Computed values

- delta′-NbN, +0.5% biaxial strain parallel to (0001): DFT-PBE volume 10.9 Å³/atom; vs measured: unstrained NbN (P63/mmc): volume 10.55 Å³/atom (diffraction)
- ordered AgTa0.5Nb0.5O3 (R3, No. 146), +3.6% biaxial strain in (0001), no Poisson relaxation: TPSS mean electron mass 0.76 m_e
- ordered AlP0.125As0.875 (Pm, No. 6): GFN1-xTB (tight binding) elastic Debye temperature 333.4 K
- MnBiSbS4, two-dimensional structure: DFT-PBEsol (remark: doubtful) electron affinity 4.65 eV
- TaW2MoS8 (P-6m2): DFT-r2SCAN (remark: doubtful) density of states within about 0.4 eV of the Fermi level 0.170 states/eV per atom
- CoAgAl2 (P4/mmm): PET-OMat-S (machine-learned potential) volume 14.1 Å³/atom
- BaCaPI (Pmm2, No. 25): DFT-PBEsol mean electron mass 0.36 m_e
- GaSbSe2Te, sheet, +3% biaxial strain in its plane: HSE06@PBE (remark: doubtful) ionization energy 5.74 eV